{"formula": "monoclinic VO(PO₄)", "sg": "C2", "case": "temperature: 300", "xc": "DFT-r2SCAN", "κ_L along the highest-κ direction at 300 K (r2SCAN, BTE) [W/m·K]": 7.33, "isotropic average of the lattice thermal conductivity tensor at 300 K without isotopic disorder (phonon Boltzmann equation, r2SCAN meta-GGA) [W/m·K]": 5.25, "four-phonon scattering fraction for heat-carrying modes at 300 K from the Boltzmann transport equation with r2SCAN [%]": 10.6, "thermal-conductivity-weighted median phonon mean free path at 300 K from r2SCAN BTE calculations [nm]": 41.3, "r2SCAN phonon thermal conductivity in the a direction at 300 K from Boltzmann transport theory [W/m·K]": 6.56, "b-axis κ_l at T = 300 K obtained by solving the BTE with the r²SCAN functional [W/m·K]": 2.49}
{"formula": "rhombohedral CdZnTe₂", "sg": "R3m", "case": "temperature: 300", "experimental value": "Cd0.5Zn0.5Te (alloy, F-43m): thermal conductivity 2.473 W/(m K) (295 K, photopyroelectric diffusivity and effusivity)", "xc": "DFT-r2SCAN", "κ_L along the highest-κ direction at 300 K (r2SCAN, BTE) [W/m·K]": 5.36, "isotropic average of the lattice thermal conductivity tensor at 300 K without isotopic disorder (phonon Boltzmann equation, r2SCAN meta-GGA) [W/m·K]": 5.36, "four-phonon scattering fraction for heat-carrying modes at 300 K from the Boltzmann transport equation with r2SCAN [%]": 22.0, "thermal-conductivity-weighted median phonon mean free path at 300 K from r2SCAN BTE calculations [nm]": 75.3, "r2SCAN phonon thermal conductivity in the a direction at 300 K from Boltzmann transport theory [W/m·K]": 5.36, "b-axis κ_l at T = 300 K obtained by solving the BTE with the r²SCAN functional [W/m·K]": 5.36}
{"formula": "MgSi10C10", "sg": "R3m", "xc": "DFT-r2SCAN", "κ_L along the highest-κ direction at 300 K (r2SCAN, BTE) [W/m·K]": 138.60}
{"formula": "BN", "sg": "F-43m", "case": "temperature: 300, grain: 20", "experimental value": "thermal conductivity 6 W/(cm K) (cubic, polycrystal)", "xc": "DFT-r2SCAN", "κ_L along the highest-κ direction at 300 K (r2SCAN, BTE) [W/m·K]": 849.81, "isotropic average of the lattice thermal conductivity tensor at 300 K without isotopic disorder (phonon Boltzmann equation, r2SCAN meta-GGA) [W/m·K]": 1879.86, "four-phonon scattering fraction for heat-carrying modes at 300 K from the Boltzmann transport equation with r2SCAN [%]": 0.6, "thermal-conductivity-weighted median phonon mean free path at 300 K from r2SCAN BTE calculations [nm]": 316.5, "r2SCAN phonon thermal conductivity in the a direction at 300 K from Boltzmann transport theory [W/m·K]": 849.81, "b-axis κ_l at T = 300 K obtained by solving the BTE with the r²SCAN functional [W/m·K]": 849.81}
{"formula": "cubic Zn₃BeSe₄", "sg": "P4̄3m", "case": "temperature: 300", "xc": "r²SCAN+rVV10", "κ_L along the highest-κ direction at 300 K (r2SCAN, BTE) [W/m·K]": 16.45, "isotropic average of the lattice thermal conductivity tensor at 300 K without isotopic disorder (phonon Boltzmann equation, r2SCAN meta-GGA) [W/m·K]": 17.75, "four-phonon scattering fraction for heat-carrying modes at 300 K from the Boltzmann transport equation with r2SCAN [%]": 14.0, "thermal-conductivity-weighted median phonon mean free path at 300 K from r2SCAN BTE calculations [nm]": 138.8, "r2SCAN phonon thermal conductivity in the a direction at 300 K from Boltzmann transport theory [W/m·K]": 16.45, "b-axis κ_l at T = 300 K obtained by solving the BTE with the r²SCAN functional [W/m·K]": 16.45}
{"formula": "tetragonal CsSrBi", "sg": "P4/nmm", "case": "temperature: 300", "xc": "DFT-r2SCAN", "κ_L along the highest-κ direction at 300 K (r2SCAN, BTE) [W/m·K]": 0.91, "isotropic average of the lattice thermal conductivity tensor at 300 K without isotopic disorder (phonon Boltzmann equation, r2SCAN meta-GGA) [W/m·K]": 0.77, "four-phonon scattering fraction for heat-carrying modes at 300 K from the Boltzmann transport equation with r2SCAN [%]": 20.1, "thermal-conductivity-weighted median phonon mean free path at 300 K from r2SCAN BTE calculations [nm]": 8.3, "r2SCAN phonon thermal conductivity in the a direction at 300 K from Boltzmann transport theory [W/m·K]": 0.91, "b-axis κ_l at T = 300 K obtained by solving the BTE with the r²SCAN functional [W/m·K]": 0.91}
{"formula": "tetragonal P₂O₅", "sg": "P4₁2₁2", "case": "temperature: 300, grain: 20", "xc": "DFT-r2SCAN", "κ_L along the highest-κ direction at 300 K (r2SCAN, BTE) [W/m·K]": 26.42, "isotropic average of the lattice thermal conductivity tensor at 300 K without isotopic disorder (phonon Boltzmann equation, r2SCAN meta-GGA) [W/m·K]": 14.66, "four-phonon scattering fraction for heat-carrying modes at 300 K from the Boltzmann transport equation with r2SCAN [%]": 5.7, "thermal-conductivity-weighted median phonon mean free path at 300 K from r2SCAN BTE calculations [nm]": 33.9, "r2SCAN phonon thermal conductivity in the a direction at 300 K from Boltzmann transport theory [W/m·K]": 8.70, "b-axis κ_l at T = 300 K obtained by solving the BTE with the r²SCAN functional [W/m·K]": 8.70}
{"formula": "tetragonal Be₂SiO₄", "sg": "I4̄2d", "case": "temperature: 300", "xc": "DFT-r2SCAN", "κ_L along the highest-κ direction at 300 K (r2SCAN, BTE) [W/m·K]": 85.60, "isotropic average of the lattice thermal conductivity tensor at 300 K without isotopic disorder (phonon Boltzmann equation, r2SCAN meta-GGA) [W/m·K]": 86.24, "four-phonon scattering fraction for heat-carrying modes at 300 K from the Boltzmann transport equation with r2SCAN [%]": 2.0, "thermal-conductivity-weighted median phonon mean free path at 300 K from r2SCAN BTE calculations [nm]": 124.5, "r2SCAN phonon thermal conductivity in the a direction at 300 K from Boltzmann transport theory [W/m·K]": 85.60, "b-axis κ_l at T = 300 K obtained by solving the BTE with the r²SCAN functional [W/m·K]": 85.60}
{"formula": "ZnAlAsSe", "sg": "P3m1", "case": "temperature: 300", "xc": "r²SCAN+rVV10", "κ_L along the highest-κ direction at 300 K (r2SCAN, BTE) [W/m·K]": 18.72, "isotropic average of the lattice thermal conductivity tensor at 300 K without isotopic disorder (phonon Boltzmann equation, r2SCAN meta-GGA) [W/m·K]": 16.35, "four-phonon scattering fraction for heat-carrying modes at 300 K from the Boltzmann transport equation with r2SCAN [%]": 13.5, "thermal-conductivity-weighted median phonon mean free path at 300 K from r2SCAN BTE calculations [nm]": 88.0, "r2SCAN phonon thermal conductivity in the a direction at 300 K from Boltzmann transport theory [W/m·K]": 18.72, "b-axis κ_l at T = 300 K obtained by solving the BTE with the r²SCAN functional [W/m·K]": 18.72}
{"formula": "monoclinic Cu₂CdSiSe₂S₂", "sg": "C2", "xc": "DFT-r2SCAN", "κ_L along the highest-κ direction at 300 K (r2SCAN, BTE) [W/m·K]": 3.51}
{"formula": "wurtzite ZnO", "case": "temperature: 300", "experimental value": "thermal conductivity 60 W/(m K) (wurtzite, in the basal plane)", "xc": "DFT-r2SCAN", "κ_L along the highest-κ direction at 300 K (r2SCAN, BTE) [W/m·K]": 53.00, "isotropic average of the lattice thermal conductivity tensor at 300 K without isotopic disorder (phonon Boltzmann equation, r2SCAN meta-GGA) [W/m·K]": 53.01, "four-phonon scattering fraction for heat-carrying modes at 300 K from the Boltzmann transport equation with r2SCAN [%]": 14.7, "thermal-conductivity-weighted median phonon mean free path at 300 K from r2SCAN BTE calculations [nm]": 118.1, "r2SCAN phonon thermal conductivity in the a direction at 300 K from Boltzmann transport theory [W/m·K]": 45.32, "b-axis κ_l at T = 300 K obtained by solving the BTE with the r²SCAN functional [W/m·K]": 45.32}
{"formula": "monoclinic KNaAl₂Sb₈", "sg": "P2₁/m", "xc": "r²SCAN+rVV10", "κ_L along the highest-κ direction at 300 K (r2SCAN, BTE) [W/m·K]": 1.95}
{"formula": "cubic PtBe₅", "sg": "F4̄3m", "case": "temperature: 300", "xc": "DFT-r2SCAN", "κ_L along the highest-κ direction at 300 K (r2SCAN, BTE) [W/m·K]": 20.34, "isotropic average of the lattice thermal conductivity tensor at 300 K without isotopic disorder (phonon Boltzmann equation, r2SCAN meta-GGA) [W/m·K]": 20.56, "four-phonon scattering fraction for heat-carrying modes at 300 K from the Boltzmann transport equation with r2SCAN [%]": 5.6, "thermal-conductivity-weighted median phonon mean free path at 300 K from r2SCAN BTE calculations [nm]": 70.2, "r2SCAN phonon thermal conductivity in the a direction at 300 K from Boltzmann transport theory [W/m·K]": 20.34, "b-axis κ_l at T = 300 K obtained by solving the BTE with the r²SCAN functional [W/m·K]": 20.34}
{"formula": "tetragonal Li₃TaTe₄", "sg": "I4̄2m", "case": "temperature: 300", "xc": "DFT-r2SCAN", "κ_L along the highest-κ direction at 300 K (r2SCAN, BTE) [W/m·K]": 1.18, "isotropic average of the lattice thermal conductivity tensor at 300 K without isotopic disorder (phonon Boltzmann equation, r2SCAN meta-GGA) [W/m·K]": 1.15, "r2SCAN four-phonon scattering fraction for heat-carrying modes at 300 K [%]": 40, "thermal-conductivity-weighted median phonon mean free path at 300 K from r2SCAN BTE calculations [nm]": 33.2, "r2SCAN phonon thermal conductivity in the a direction at 300 K from Boltzmann transport theory [W/m·K]": 1.18, "b-axis κ_l at T = 300 K obtained by solving the BTE with the r²SCAN functional [W/m·K]": 1.18}
{"formula": "orthorhombic Y₂WMoB₈", "sg": "Pmc2₁", "case": "temperature: 300", "xc": "DFT-r2SCAN", "κ_L along the highest-κ direction at 300 K (r2SCAN, BTE) [W/m·K]": 45.62, "isotropic average of the lattice thermal conductivity tensor at 300 K without isotopic disorder (phonon Boltzmann equation, r2SCAN meta-GGA) [W/m·K]": 40.93, "four-phonon scattering fraction for heat-carrying modes at 300 K from the Boltzmann transport equation with r2SCAN [%]": 1.3, "thermal-conductivity-weighted median phonon mean free path at 300 K from r2SCAN BTE calculations [nm]": 242.2, "r2SCAN phonon thermal conductivity in the a direction at 300 K from Boltzmann transport theory [W/m·K]": 45.62, "b-axis κ_l at T = 300 K obtained by solving the BTE with the r²SCAN functional [W/m·K]": 35.84}
{"formula": "Tm5Lu3O12", "sg": "R-3", "case": "temperature: 300", "xc": "DFT-r2SCAN", "κ_L along the highest-κ direction at 300 K (r2SCAN, BTE) [W/m·K]": 13.89, "isotropic average of the lattice thermal conductivity tensor at 300 K without isotopic disorder (phonon Boltzmann equation, r2SCAN meta-GGA) [W/m·K]": 13.43, "four-phonon scattering fraction for heat-carrying modes at 300 K from the Boltzmann transport equation with r2SCAN [%]": 2.4, "thermal-conductivity-weighted median phonon mean free path at 300 K from r2SCAN BTE calculations [nm]": 126.6, "r2SCAN phonon thermal conductivity in the a direction at 300 K from Boltzmann transport theory [W/m·K]": 13.19, "b-axis κ_l at T = 300 K obtained by solving the BTE with the r²SCAN functional [W/m·K]": 13.19}
{"formula": "cubic AlSb", "xc": "DFT-r2SCAN", "κ_L along the highest-κ direction at 300 K (r2SCAN, BTE) [W/m·K]": 61.35}
{"formula": "SbTe2", "sg": "P21/c", "case": "temperature: 300", "xc": "r²SCAN+rVV10", "κ_L along the highest-κ direction at 300 K (r2SCAN, BTE) [W/m·K]": 2.04, "isotropic average of the lattice thermal conductivity tensor at 300 K without isotopic disorder (phonon Boltzmann equation, r2SCAN meta-GGA) [W/m·K]": 1.01, "four-phonon scattering fraction for heat-carrying modes at 300 K from the Boltzmann transport equation with r2SCAN [%]": 10.1, "thermal-conductivity-weighted median phonon mean free path at 300 K from r2SCAN BTE calculations [nm]": 13.0, "r2SCAN phonon thermal conductivity in the a direction at 300 K from Boltzmann transport theory [W/m·K]": 0.69, "b-axis κ_l at T = 300 K obtained by solving the BTE with the r²SCAN functional [W/m·K]": 2.04}
{"formula": "CuPd2O3", "sg": "Cccm", "case": "temperature: 300", "xc": "r²SCAN+rVV10", "remark": "without scattering by spins", "κ_L along the highest-κ direction at 300 K (r2SCAN, BTE) [W/m·K]": 65.97, "isotropic average of the lattice thermal conductivity tensor at 300 K without isotopic disorder (phonon Boltzmann equation, r2SCAN meta-GGA) [W/m·K]": 62.74, "r2SCAN phonon thermal conductivity in the a direction at 300 K from Boltzmann transport theory [W/m·K]": 48.65, "b-axis κ_l at T = 300 K obtained by solving the BTE with the r²SCAN functional [W/m·K]": 65.97, "lattice thermal conductivity κ_L in the c direction at 300 K from the phonon BTE with the r2SCAN functional [W/m·K]": 60.74}
{"formula": "3R-CuInO₂", "xc": "DFT-r2SCAN", "κ_L along the highest-κ direction at 300 K (r2SCAN, BTE) [W/m·K]": 37.10}
{"formula": "sillimanite (Al₂SiO₅)", "case": "temperature: 300", "experimental value": "thermal conductivity 9.09 W/(m K) (sillimanite, polycrystal, 298 K)", "xc": "DFT-r2SCAN", "κ_L along the highest-κ direction at 300 K (r2SCAN, BTE) [W/m·K]": 28.93, "isotropic average of the lattice thermal conductivity tensor at 300 K without isotopic disorder (phonon Boltzmann equation, r2SCAN meta-GGA) [W/m·K]": 19.02, "four-phonon scattering fraction for heat-carrying modes at 300 K from the Boltzmann transport equation with r2SCAN [%]": 7.9, "thermal-conductivity-weighted median phonon mean free path at 300 K from r2SCAN BTE calculations [nm]": 55.8, "r2SCAN phonon thermal conductivity in the a direction at 300 K from Boltzmann transport theory [W/m·K]": 13.27, "b-axis κ_l at T = 300 K obtained by solving the BTE with the r²SCAN functional [W/m·K]": 14.16}
{"formula": "tetragonal MgCd₄S₅", "sg": "I4̄", "xc": "r²SCAN+rVV10", "κ_L along the highest-κ direction at 300 K (r2SCAN, BTE) [W/m·K]": 7.32}
{"formula": "tetragonal LiMg₂AlS₄", "sg": "I4̄", "case": "temperature: 300", "xc": "DFT-r2SCAN", "κ_L along the highest-κ direction at 300 K (r2SCAN, BTE) [W/m·K]": 19.07, "isotropic average of the lattice thermal conductivity tensor at 300 K without isotopic disorder (phonon Boltzmann equation, r2SCAN meta-GGA) [W/m·K]": 18.55, "four-phonon scattering fraction for heat-carrying modes at 300 K from the Boltzmann transport equation with r2SCAN [%]": 8.7, "thermal-conductivity-weighted median phonon mean free path at 300 K from r2SCAN BTE calculations [nm]": 95.3, "r2SCAN phonon thermal conductivity in the a direction at 300 K from Boltzmann transport theory [W/m·K]": 19.07, "b-axis κ_l at T = 300 K obtained by solving the BTE with the r²SCAN functional [W/m·K]": 19.07}
{"formula": "wurtzite BeS", "sg": "P63mc", "case": "temperature: 300, grain: 1000", "xc": "DFT-r2SCAN", "κ_L along the highest-κ direction at 300 K (r2SCAN, BTE) [W/m·K]": 121.07, "isotropic average of the lattice thermal conductivity tensor at 300 K without isotopic disorder (phonon Boltzmann equation, r2SCAN meta-GGA) [W/m·K]": 128.08, "four-phonon scattering fraction for heat-carrying modes at 300 K from the Boltzmann transport equation with r2SCAN [%]": 4.5, "thermal-conductivity-weighted median phonon mean free path at 300 K from r2SCAN BTE calculations [nm]": 149.3, "r2SCAN phonon thermal conductivity in the a direction at 300 K from Boltzmann transport theory [W/m·K]": 121.07, "b-axis κ_l at T = 300 K obtained by solving the BTE with the r²SCAN functional [W/m·K]": 121.07}